Computed values

| crystal | space group | case | method | remark | result | experiment |
|---|---|---|---|---|---|---|
| triclinic SrLaCuTe3 | P-1, No. 2 | neutral Sr vacancy defect (VSr), 36-atom supercell, referenced to the pure elements | PBEsol | - | E_f 4.5 eV | - |
| tetragonal Fe2Pt2Ni3(001) surface | I4/mmm, No. 139 | 12.4-Å-thick slab | PBEsol+DMFT | - | computed band gap 0.0 eV | - |
| hexagonal Mg6ZnIn2 | P-62m, No. 189 | - | LDA | - | V/N 20 Å^3/atom | - |
| monoclinic Cd2Hg2SSe3 | Pm, No. 6 | Te incorporated on the S sublattice (TeS), 1 out of 4 | r²SCAN+SOC | doubtful: it includes the strain energy of another functional's geometry | substitution energy 0.4 eV | - |
| BaRu2BP | I4mm | - | HSE06 | - | computed band gap 0.0 eV | - |
| orthorhombic BaCaGe | Pnma, No. 62 | Mg incorporated on the Ca sublattice (MgCa), 1 out of 8 | r2SCAN | - | computed largest spacing between adjacent energy levels near the Fermi level 0.511 eV; computed energy gap between occupied and unoccupied states 0.511 eV | - |
| orthorhombic K2CuBr3 | Pnma, No. 62 | neutral K self-interstitial (K_i), 48-atom supercell, referenced to the pure elements | r²SCAN+D3(BJ) | doubtful: it includes the strain energy of another functional's geometry | E_f 1.0 eV | - |
| monoclinic Ge2Bi3SbTe8 | Pm, No. 6 | - | optB88-vdW | doubtful: it includes the strain energy of another functional's geometry | enthalpy of formation -0.2 eV per atom | - |
| tetragonal PdAu4Ag4(001) surface | I4/mmm, No. 139 | 8.0-Å-thick slab | optPBE-vdW | doubtful: the k-mesh, or the interpolation on it, may be too coarse | DOS within ~0.2 eV of E_F 0.318 states/eV per atom | - |
| cubic TiAuTl | F-43m, No. 216 | - | r2SCAN | - | bulk modulus 111 GPa | - |
| monoclinic NbWS4 | Cm, No. 8 | sheet, 1-layer slab | r²SCAN+D3(BJ) | - | enthalpy of formation -1.0 eV per atom | - |
| rhombohedral Ba6PdAu2Ag | R3, No. 146 | neutral Ba vacancy defect (VBa) (site 2 of 2), supercell size: 30 atoms | r²SCAN+SOC | - | DOS within ~0.4 eV of E_F 0.699 states/eV per atom | - |
| rhombohedral KLiTlSb(11-20) surface | R3m, No. 160 | 4.7-Å-thick slab | HSE06 | - | specific surface energy 0.3 J/m² | - |
| NaAuC2 | P4/mmm | (110) surface, 7.9 Å film | PBEsol+D3 | - | E_vac − E_CBM 3.7 eV | - |
| MgZr2In | I4/mmm | (100) surface, 4.4 Å film | r²SCAN+SOC | doubtful: it includes the strain energy of another functional's geometry | specific surface energy 1.4 J/m² | - |
| orthorhombic HfGa2(100) surface | Cmmm, No. 65 | 7.9-Å-thick slab | r2SCAN | - | average nearest-neighbor distance ⟨d_NN⟩ 2.754 Å; vertical distance between the film's topmost and bottommost nuclei 6.405 Å; shortest interatomic distance d_min 2.706 Å | - |
| Nb4AlC3 MAX phase | - | Mg incorporated on the Al sublattice (MgAl), with 25% magnesium | vdW-DF3-opt2 | - | DOS within ~0.4 eV of E_F 0.321 states/eV per atom | - |
| tetragonal Ca6SnSiO2 | P4/mmm, No. 123 | - | PBE0 | doubtful: it includes the strain energy of another functional's geometry | mixing energy relative to Ca3SnO and Ca3SiO in the Pm-3m structure 3.915 meV per atom | - |
| In4Al3P4As3 | Cm | Ge substituting for P (site 3 of 4), 1 in 12 | r²SCAN+rVV10 | doubtful | total spin moment m_s of the cell 0.182 Bohr magnetons; largest single-site spin moment (m_max) 0.019 Bohr magnetons | - |
| orthorhombic SrZn2Al5(010) surface | Immm, No. 71 | 11.0-Å-thick slab | HSE06 | doubtful | DOS within ~0.2 eV of E_F 0.251 states/eV per atom | - |
| h-BN | P63/mmc | sheet, 5 layers | rev-vdW-DF2 | - | computed E_g^dir 4.628 eV | BN (hexagonal (layered), P63/mmc): smallest direct gap = 6.42 eV (film, 300 K, photocurrent excitation spectroscopy) |
| cubic CaYPt2 | Fm-3m, No. 225 | - | r2SCAN | - | DOS within ~0.4 eV of E_F 0.410 states/eV per atom | - |
| tetragonal TiCo2Ni3Al4 | P4mm, No. 99 | - | vdW-DF2 | - | DOS within ~0.4 eV of E_F 0.663 states/eV per atom | - |
| LaOAt | P4/nmm | sheet, 1 layer | LAK | doubtful: it includes the strain energy of another functional's geometry | enthalpy of formation -3.1 eV per atom | - |